Calculated properties

crystal & symmetry & theory & result & lab value \\
\hline
AgInGeSe$_4$ & I$\bar{4}$ & r²SCAN & high-frequency dielectric constant 7.88 & - \\
BaNd$_2$O$_4$ & Pnma & r²SCAN & high-frequency dielectric constant 4.21; wavenumber of the lowest optical phonon at the Γ point 47 cm-1; frequency of the highest optical mode at the Γ point (LO–TO splitting included) 571 cm-1 & - \\
sinhalite (MgAlO(BO$_3$)) & - & r²SCAN & high-frequency dielectric constant 2.86; wavenumber of the lowest optical phonon at the Γ point 119 cm-1; frequency of the highest optical mode at the Γ point (LO–TO splitting included) 1532 cm-1 & - \\
NbO(AsO$_4$) & P4/n & r²SCAN & high-frequency dielectric constant 4.07; wavenumber of the lowest optical phonon at the Γ point 96 cm-1; frequency of the highest optical mode at the Γ point (LO–TO splitting included) 1019 cm-1 & - \\
LaYO$_2$(O$_2$) & Cm & r²SCAN & high-frequency dielectric constant 4.04; wavenumber of the lowest optical phonon at the Γ point 118 cm-1; frequency of the highest optical mode at the Γ point (LO–TO splitting included) 856 cm-1; mean polar phonon frequency 251 cm-1 & - \\
Cd$_5$OS$_4$ & I$\bar{4}$m2 & r²SCAN & high-frequency dielectric constant 5.70 & - \\
Co3Al2Si3O12 & Ia-3d & HSE06, on the structure from r2SCAN+U & high-frequency dielectric constant 3.39 & - \\
YVO4 & I41/amd & r²SCAN & high-frequency dielectric constant 3.96; wavenumber of the lowest optical phonon at the Γ point 92 cm-1; frequency of the highest optical mode at the Γ point (LO–TO splitting included) 967 cm-1; mean polar phonon frequency 246 cm-1 & - \\
triclinic CuWO4 & P-1 & HSE06, on the structure from r2SCAN+U & high-frequency dielectric constant 4.87 & electronic permittivity = 4.5 (along c, fit to index dispersion from interference fringes) \\
Ag$_2$ZnSiS$_4$ & Pc & HSE06 & high-frequency dielectric constant 5.37; wavenumber of the lowest optical phonon at the Γ point 37 cm-1; frequency of the highest optical mode at the Γ point (LO–TO splitting included) 543 cm-1 & - \\
Ba$_6$ThO$_8$ & Fm$\bar{3}$m & r²SCAN & high-frequency dielectric constant 3.57; wavenumber of the lowest optical phonon at the Γ point 25 cm-1; frequency of the highest optical mode at the Γ point (LO–TO splitting included) 530 cm-1 & - \\
MgTe (magnesium telluride) & F$\bar{4}$3m & r²SCAN & high-frequency dielectric constant 4.96; wavenumber of the lowest optical phonon at the Γ point 238 cm-1; frequency of the highest optical mode at the Γ point (LO–TO splitting included) 288 cm-1 & - \\
BaCaTi$_2$O$_6$ & I4mm & r2SCANh & high-frequency dielectric constant 4.83; wavenumber of the lowest optical phonon at the Γ point -65 cm-1; frequency of the highest optical mode at the Γ point (LO–TO splitting included) 839 cm-1 & - \\
ZnGeAsP & I2$_1$2$_1$2$_1$ & r2SCANh & high-frequency dielectric constant 10.75; wavenumber of the lowest optical phonon at the Γ point 88 cm-1; frequency of the highest optical mode at the Γ point (LO–TO splitting included) 380 cm-1 & - \\
Dy$_2$Ge$_2$O$_7$ (dysprosium pyrogermanate) & C2/m & HSE06 & high-frequency dielectric constant 3.14; wavenumber of the lowest optical phonon at the Γ point 65 cm-1; frequency of the highest optical mode at the Γ point (LO–TO splitting included) 1016 cm-1 & - \\
orthorhombic gadolinium aluminate & - & HSE06, on the structure from r2SCAN & high-frequency dielectric constant 3.92 & - \\